{"formula": "hexagonal platinum(IV) sulfide", "sg": "#186", "case": "free-standing 2D crystal, 1 layer", "xc": "r2SCAN+D3(BJ)", "share of 589 nm light that the free film absorbs [%]": 2.247, "share of 193 nm light that the free film absorbs [%]": 4.308}
{"formula": "hexagonal ordered AlP0.5As0.5", "sg": "#187", "xc": "HSE06", "density of states within about 0.4 eV of the Fermi level [states/eV per atom]": 0.175}
{"formula": "hexagonal TiNbGaC", "sg": "#186", "case": "Al substitutional on Ga (Al(Ga)), 25% Al", "xc": "v2-sregTM", "density of states within about 0.4 eV of the Fermi level [states/eV per atom]": 0.339}
{"formula": "cubic MnRuNiAl", "sg": "#216", "case": "(110) facet, 6.2 Å film", "xc": "SOGGA", "density of states within about 0.2 eV of the Fermi level [states/eV per atom]": 0.956, "spin polarisation near the Fermi level [%]": 22.72, "largest spin moment on one atom [μB]": 3.539}
{"formula": "tetragonal BaAuAl6", "sg": "#123", "case": "neutral Al vacancy (V(Al)) (5-fold site), 32-atom cell, from the pure elements", "xc": "r²SCAN", "defect formation energy [eV]": 1.51}
{"formula": "orthorhombic V11Pt", "sg": "#71", "xc": "HSE06", "density of states within about 0.4 eV of the Fermi level [states/eV per atom]": 0.829}
{"formula": "monoclinic Sc4PtPd2Zn", "sg": "#12", "xc": "r²SCAN", "density of states within about 0.4 eV of the Fermi level [states/eV per atom]": 0.654}
{"formula": "tetragonal Sc2Sb", "sg": "#129", "case": "(101) facet, 7.3 Å film", "xc": "r²SCAN", "work function [eV]": 2.48}
{"formula": "hexagonal Ti4InBiN2", "sg": "#187", "case": "(11-20) facet, 4.8 Å film", "xc": "r²SCAN", "density of states within about 0.2 eV of the Fermi level [states/eV per atom]": 0.605}
{"formula": "trigonal Ti4Cr2C3N3", "sg": "#156", "case": "neutral Cr on the Ti site (Cr(Ti)) (site 4 of 4), 48-atom cell, from the pure elements", "xc": "HSE06", "remark": "doubtful: it includes the strain energy of another functional's geometry", "defect formation energy [eV]": 3.18}
{"formula": "A15 Ti3Pt", "case": "W substitutional on Pt (W(Pt)), 1 in 8", "xc": "r2SCAN+D3(BJ)", "density of states within about 0.4 eV of the Fermi level [states/eV per atom]": 1.176}
{"formula": "tetragonal In2GaP2Sb", "sg": "#119", "case": "(100) facet, 4.2 Å film", "xc": "HSE06", "calculated band gap [eV]": 1.23}
{"formula": "monoclinic Sc2Zr3C4", "sg": "#12", "case": "Ta substitutional on Zr (Ta(Zr)) (6-fold site), 1 in 9", "xc": "PBEsol", "density of states within about 0.4 eV of the Fermi level [states/eV per atom]": 0.370}
{"formula": "hexagonal Ca2PtAl3", "sg": "#194", "case": "neutral Ca vacancy (V(Ca)), 36-atom cell, from the pure elements", "xc": "PET-OMAD-S (machine-learned potential)", "defect formation energy [eV]": 1.98}
{"formula": "Pb2SnSeTe2", "sg": "P1", "case": "neutral Te vacancy (site 2 of 4), 24-atom cell", "xc": "HSE06", "calculated gap between filled and empty levels [eV]": 0.101}
{"formula": "tetragonal IrIn8O8", "sg": "#139", "case": "Cd substitutional on In (Cd(In)) (site 2 of 2), 1 in 16", "xc": "r²SCAN", "substitution energy [eV]": 1.61}
{"formula": "CoCu", "sg": "P4/nmm", "xc": "MACE-MPA-0 (machine-learned potential)", "elastic constant C44 [GPa]": 96.26, "Poisson's ratio (Hill average)": 0.299, "longitudinal speed of sound in a polycrystal [km/s]": 5.109, "transverse speed of sound in a polycrystal [km/s]": 2.734, "elastic Debye temperature [K]": 402.5}
{"formula": "Sc3PdGa2", "case": "(101) slab, about 9 Å thick ({310} on the underlying cubic axes)", "xc": "MS-PBEl", "calculated band gap [eV]": 0.00}
{"formula": "orthorhombic vanadia", "sg": "#43", "case": "neutral O vacancy (Vac(O)) (site 3 of 3), 28-atom cell", "xc": "PBEsol", "calculated widest gap near the Fermi level [eV]": 2.092, "calculated gap between filled and empty levels [eV]": 0.000, "lab value": "undoped V2O5 (orthorhombic layered (Pmmn)): optical gap = 2.3 eV (single crystal, 300 K, transmission EELS)"}
{"formula": "orthorhombic chromic oxide", "sg": "#71", "case": "(010) facet, 7.7 Å film", "xc": "PBEsol+U", "remark": "not the ground state", "net moment [μB per atom]": 1.20}
{"formula": "Ag2AlF5", "case": "(010) slab, about 14 Å thick (on the ordered crystal's own axes), with Cl for the outermost F", "xc": "HSE06", "calculated band gap [eV]": 2.74}
{"formula": "beta-CuCNS", "sg": "#160", "case": "I substitutional on S (I(S)), 1 in 8", "xc": "HSE06", "calculated widest gap near the Fermi level [eV]": 1.908, "calculated gap between filled and empty levels [eV]": 1.908, "net spin moment of the cell [μB]": 1, "largest spin moment on one atom [μB]": 0.469, "lab value": "undoped CuCNS (beta, hexagonal (rhombohedral), R3m): band gap = 3.6 eV (powder, UV-visible absorption)"}
{"formula": "monoclinic Co4Pd2PtMn2", "sg": "#12", "xc": "SevenNet-l3i5 (machine-learned potential)", "energy of formation [eV per atom]": -0.02}
{"formula": "rhombohedral ordered GaP0.625Sb0.375", "sg": "#146", "case": "neutral Ga vacancy (V(Ga)) (next to 4 P), 32-atom cell", "xc": "PBEsol", "calculated gap between filled and empty levels [eV]": 0.000}